Cl in Cmce, at 1.5 GPa / LDA (remark: doubtful: it relaxed to a cell whose proportions differ from the given one's by over 8%) / lowest q = 0 optical phonon frequency ν_opt (minus sign if imaginary) 40.82 cm-1
Sc4BiSe3 in Pmmm / PET-OMat-S (machine-learned potential) / lowest q = 0 optical phonon frequency ν_opt (minus sign if imaginary) 29.78 cm-1
W6PtAl in Pm-3 / MACE-MPA-0 (machine-learned potential) / lowest q = 0 optical phonon frequency ν_opt (minus sign if imaginary) 76.94 cm-1
Mg2WN3 in C2/c / GGA-PBEsol / lowest q = 0 optical phonon frequency ν_opt (minus sign if imaginary) -78.15 cm-1
zinc blende SiSn, +1.5% biaxial strain in the (111) plane / GFN1-xTB (tight binding) / lowest q = 0 optical phonon frequency ν_opt (minus sign if imaginary) 351.0 cm-1
HgZnSSe in R3m / r²SCAN / lowest q = 0 optical phonon frequency ν_opt (minus sign if imaginary) 29.18 cm-1
V7Ge in I4/mmm / PET-OMat-S (machine-learned potential) / lowest q = 0 optical phonon frequency ν_opt (minus sign if imaginary) 114.2 cm-1
Hg2Pt2Ga in C2/c / PET-OMat-S (machine-learned potential) / lowest q = 0 optical phonon frequency ν_opt (minus sign if imaginary) 32.49 cm-1
Co4Ag3Al in Cm / EAM (force field) / lowest q = 0 optical phonon frequency ν_opt (minus sign if imaginary) 76.06 cm-1
SrB6 in Pm-3m, -0.75% uniaxial strain along [110] / r²SCAN / lowest q = 0 optical phonon frequency ν_opt (minus sign if imaginary) 167.1 cm-1
BaPbPCl in R3m / PET-MAD-S 1.6 (machine-learned potential) / lowest q = 0 optical phonon frequency ν_opt (minus sign if imaginary) 60.14 cm-1
AlGaN2 in P3m1, +2.4% uniaxial strain along [0001] / GGA-PBEsol / lowest q = 0 optical phonon frequency ν_opt (minus sign if imaginary) 179.5 cm-1 / direction-averaged optical dielectric constant 5.202 / mean long-wavelength refractive index 2.281 / birefringence (ne − no) 0.062; vs observed: Al0.5Ga0.5N (alloy, P63mc): electronic permittivity = 4.4 (film, in the basal plane, infrared ellipsometry)
Sr3Sc2O6 in I4/mmm / rigid-ion Morse (force field) / lowest q = 0 optical phonon frequency ν_opt (minus sign if imaginary) 60.20 cm-1
Mo3Te2S2 in C2/m / MACE-MPA-0 (machine-learned potential) / lowest q = 0 optical phonon frequency ν_opt (minus sign if imaginary) 80.60 cm-1
CrTa4NbB6 in P2/m / GGA-PBEsol / lowest q = 0 optical phonon frequency ν_opt (minus sign if imaginary) 134.2 cm-1
Li9NSe3 in Pm-3m / GGA-PBEsol / lowest q = 0 optical phonon frequency ν_opt (minus sign if imaginary) 126.3 cm-1 / direction-averaged optical dielectric constant 5.039 / E_onset (α = 10 μm⁻¹) 3.625 eV / reflectance (589 nm) 18.48 % / 589 nm refractive index 2.508 / imaginary part of the refractive index at 589 nm 0.002
MnFeHfGe2 in I-4m2 / LDA / lowest q = 0 optical phonon frequency ν_opt (minus sign if imaginary) 102.8 cm-1
LaCuO3 in Ama2 / SevenNet-l3i5 (machine-learned potential) / lowest q = 0 optical phonon frequency ν_opt (minus sign if imaginary) 98.81 cm-1
MnAu8Cu2 in C2/m / PET-OMat-S (machine-learned potential) / lowest q = 0 optical phonon frequency ν_opt (minus sign if imaginary) 49.13 cm-1
Hg5ZnS2Te4 in Cm / PET-OMat-S (machine-learned potential) / lowest q = 0 optical phonon frequency ν_opt (minus sign if imaginary) 16.08 cm-1
RhGa2O6 in Pnnm / PET-OMat-S (machine-learned potential) / lowest q = 0 optical phonon frequency ν_opt (minus sign if imaginary) 79.36 cm-1
Mn2Fe3Pt2Pd in Pmm2 / r²SCAN (remark: not the ground state; doubtful: it relaxed to a cell whose proportions differ from the given one's by over 8%) / lowest q = 0 optical phonon frequency ν_opt (minus sign if imaginary) 102.6 cm-1
MoB4 in Immm / N12 / lowest q = 0 optical phonon frequency ν_opt (minus sign if imaginary) 333.0 cm-1
Si5Ge3Sn2 in Cm / GFN1-xTB (tight binding) / lowest q = 0 optical phonon frequency ν_opt (minus sign if imaginary) 39.36 cm-1
NbRuMo6 in P4/mmm / PET-OMat-S (machine-learned potential) / lowest q = 0 optical phonon frequency ν_opt (minus sign if imaginary) 78.32 cm-1
SrScF5 in Immm / PET-MAD-S 1.6 (machine-learned potential) / lowest q = 0 optical phonon frequency ν_opt (minus sign if imaginary) 20.78 cm-1
Pt4In3Tl in Fmmm / GGA-PBEsol / lowest q = 0 optical phonon frequency ν_opt (minus sign if imaginary) 31.04 cm-1
C10H4F3NO2S in P2_1/c, at 8 GPa / rVV10 / lowest q = 0 optical phonon frequency ν_opt (minus sign if imaginary) 34.30 cm-1
C3H5AuClN in P2_1/m, at 2 GPa / rVV10 / lowest q = 0 optical phonon frequency ν_opt (minus sign if imaginary) 37.52 cm-1
HfSn3S6Se2 in P3m1 / PET-OMAD-S+D3(BJ) (machine-learned potential) / lowest q = 0 optical phonon frequency ν_opt (minus sign if imaginary) 20.39 cm-1
CsRbRhCl4Br2 in I-4m2 / PET-OMat-S (machine-learned potential) / lowest q = 0 optical phonon frequency ν_opt (minus sign if imaginary) 32.68 cm-1
BaSCl in C2/m / GGA-PBEsol / lowest q = 0 optical phonon frequency ν_opt (minus sign if imaginary) 49.03 cm-1 / direction-averaged optical dielectric constant 4.219 / mean long-wavelength refractive index 2.054